Crystal & Space group & experimental value & Method & Result \\
\hline
hafnium tungsten oxide HfWO$_{4}$ & Pmn2$_{1}$ & - & r²SCAN & magnetic moment per atom 0.00 μB/atom \\
NbV7Te8 & P-3m1 & - & the RPA on the spins' coupling (on r²SCAN+U's orbitals) & E$_{AFM}$ − E$_{FM}$ (RPA) -258 meV per magnetic atom \\
zinc iron sulfide Zn$_{6}$Fe$_{10}$S$_{21}$ & P1 & - & HSE & theoretical electronic band gap 1.34 eV \\
yttrium iron scandium oxide YFeSc$_{2}$O$_{6}$ & P6$_{3}$/mmc & - & r²SCAN+U & volume 15.3 Å^3/atom \\
Cr$_{2}$GeTe$_{3}$ & P-6m2 & - & r²SCAN+rVV10 & largest atomic magnetic moment 3.75 μ_B; magnetization 0.63 T; spin polarization ratio at the Fermi energy (absolute value) 81 %; energy by which FM order is favored over the best competing order 5 meV per magnetic atom \\
SrCa2C3O & Pnma & - & r²SCAN & E$_{form}$ -0.99 eV per atom \\
yttrium palladium ruthenium oxide YPdRuO$_{5}$ & Pbam & - & r²SCAN & ρ$_{calc}$ 6.58 g cm⁻³; formation energy with respect to competing phases 58 meV per atom; atomization energy per atom 5.41 eV per atom; N(E$_{F}$) 0.11 per eV per atom \\
(103)-oriented intermetallic Cr$_{4}$Pd surface & I4/mmm & - & r²SCAN+rVV10 & work function φ 4.07 eV \\
wurtzite HgSe & P63mc & HgSe (F-43m): cohesive energy = 1.82 eV per atom (298 K); HgSe (sphalerite, F-43m): density = 8.25 g/cm³ & r²SCAN+rVV10 & ρ$_{calc}$ 8.00 g cm⁻³; atomization energy per atom 1.95 eV per atom; N(E$_{F}$) 0.007 per eV per atom \\
orthorhombic GaFeO$_{3}$ & Pna2$_{1}$ & ordered moment = 4.5 μB (for Fe, Fe2 site), saturation moment per atom = 0.09 μB (orthorhombic Pc2_1n, ceramic, 5 K, vibrating sample magnetometry) & r²SCAN & largest atomic magnetic moment 3.73 μ_B; magnetization 0.00 T; energy by which FM order is favored over the best competing order -246 meV per magnetic atom \\
vanadium tungsten oxide V$_{2}$WO$_{7}$ & P2$_{1}$/c & V2WO7 (monoclinic, C2): density = 5.41 g/cm³ (directly measured, not X-ray) & r²SCAN+U & ρ$_{calc}$ 6.21 g cm⁻³; formation energy with respect to competing phases 31 meV per atom \\
CsAuBr3 & I4/mcm, #140 & - & r²SCAN+rVV10 & E$_{form}$ -1.02 eV per atom \\